DFT results

PBEsol run on RuFe2Pd in P4/mmm, at 2 GPa (remark: doubtful) finished: relative change in volume ΔV/V0 = -1.012 %
PBEsol run on Ca2OS in P4/mmm finished: Debye temperature from elastic wave velocities = 535.0 K
PBE run on CdS3Se3Zn5 in P3m1, +1.5% [1-100]/[11-20] shear strain finished: mean nearest-neighbour (NN) spacing = 2.416 Å, shortest Zn–neighbor distance in the first coordination shell = 2.346 Å, longest Zn bond length in the first coordination shell = 2.480 Å
r2SCAN run on CrCsF6Na in Imma finished: highest spin magnetic moment among all atomic sites = 2.000 Bohr magnetons
r2SCAN run on Ga2AlAs2Sb in Imm2, +1.5% uniaxial strain along [100] finished: volume per atom = 25 Å³ per atom
SCAN run on Ag3Ga3Sn2 in Pmm2, under an applied pressure of 2 GPa finished: DOS within ~0.2 eV of EF = 0.362 states/eV per atom
LDA run on BrCrS in Pmmn, -0.8% [001] uniaxial strain finished: highest spin magnetic moment among all atomic sites = 2.670 Bohr magnetons, strain energy = 0.095 meV per atom, σ (uniaxial, tension positive) = -0.190 GPa [experiment: unstrained BrCrS (orthorhombic FeOCl-type, Pmmn): ordered moment 3.09 μB (for Cr, 1.8 K, neutron powder diffraction)]
PBE run on N5NbTi3Zr in I4mm, -3% equibiaxial strain in (001) finished: DOS within ~0.2 eV of EF = 0.337 states/eV per atom, strain energy = 39.89 meV per atom, mean in-plane normal stress in the tension-positive convention = -22.33 GPa